Simulation summary

compound  space group  experiment  functional  result
aluminium metaborate (AlB3O6)  P2_1  -  r2SCAN+rVV10  bulk modulus B 136 GPa
MnNi6GeTe  Amm2  -  r2SCAN+rVV10  net spin moment 0.01 μB/atom
Mn3Pt2  I4/mmm  -  DFT-PBE  density 12.93 g cm⁻³; ΔE vs. competing phases 91 meV per atom; E_coh 4.84 eV per atom; total DOS at the Fermi energy 0.89 per eV per atom
CsMnSbSe4  I-4  -  DFT-r2SCAN  net spin moment 0.00 μB/atom
NbV4C4  I4/m  -  DFT-r2SCAN  net spin moment 0.00 μB/atom
CoGa3  Pnma  -  DFT-PBE  net spin moment 0.00 μB/atom
MnClF  P2_1/c  -  r2SCAN+U  density 3.52 g cm⁻³; ΔE vs. competing phases 35 meV per atom
ScAlCrTiO6  P1  -  r2SCAN+U  heat of formation -3.17 eV per atom
Ag2MnSnSe4  I-42m  -  DFT-PBE  density 5.31 g cm⁻³; ΔE vs. competing phases 42 meV per atom; E_coh 3.11 eV per atom; total DOS at the Fermi energy 0.02 per eV per atom
Cd2SiS4  P-42m  -  DFT-r2SCAN  net spin moment 0.00 μB/atom
Mg2IrPt2Al  P4mm  -  the learned potential PET-MAD, at its own relaxed structure and not DFT's  volume per atom (ML potential) 14.83 Å3/atom; MLIP formation energy -0.931 eV per atom; energy with respect to competing phases using a machine-learning interatomic potential 36 meV per atom
rhombohedral bismuth iodide  R-3  electronic permittivity 7.1 (in the basal plane)  DFT-r2SCAN  electronic part of the relative permittivity at the r²SCAN level 6.07
Li4SiTe4  I-42m  -  DFT-r2SCAN  net spin moment 0.00 μB/atom
NiAs-type zirconium monotelluride  -  -  DFT-r2SCAN  bulk modulus B 99 GPa
SrFe2PdO5  P4/mbm  -  DFT-r2SCAN  density 6.06 g cm⁻³; ΔE vs. competing phases 118 meV per atom; E_coh 4.97 eV per atom
CrTe2  Fd-3m  -  DFT-r2SCAN  heat of formation -0.35 eV per atom